Calculated properties

In the lab, unstrained Fe0.25Co0.25Ni0.25Pt0.25 (alloy, Fm-3m) shows a saturation moment per atom of 1.464 μB (magnetization isotherm at 50 K). r²SCAN predicts that FeCoPtNi (space group Pmmm, no. 47) (biaxially strained by -0.5% in the (001) plane) has a magnetic moment of 1.48 μ_B/atom.
MACE-MPA-0 (machine-learned potential) predicts that ScCo5 (space group P6/mmm) has an incompressibility of 168 GPa.
rev-vdW-DF2 predicts that C2HgN2 (space group I-42d, no. 122) (remark: doubtful: it relaxed to a cell whose proportions differ from the given one's by over 8%) has an electron effective mass m* of 1.06 m0.
PBE+U predicts that K2Sb2Fe2O7 (space group P-3m1, no. 164) has a maximum local spin moment of 4.180 μ_B.
GGA-PBEsol gives W2FeB2 (space group P4/mbm, no. 127) (under uniaxial strain of +1.5% in the [001] direction) a theoretical electronic band gap of 0.00 eV.
HSE gives Fe2Ni9Pb (space group P4/mmm, no. 123) a magnetic moment of 1.11 μ_B/atom.
HSE predicts that MgHfN2 (space group P3m1) (-0.5% biaxial strain in the (11-20) plane) has a lattice parameter a of 3.240 angstrom, a unit-cell edge length c of 5.402 angstrom, a ρ of 7.776 g/cm³, an average nearest-neighbor distance ⟨dNN⟩ of 2.065 angstrom, a shortest bond length from Mg to its first coordination sphere of 2.006 angstrom and a longest Mg–X distance (X = first-shell neighbor) of 2.150 angstrom.
GW (G₀W₀@HSE06) gives ordered AgCl0.5I0.25Br0.25 (space group Aem2, no. 39) a theoretical electronic band gap of 2.84 eV.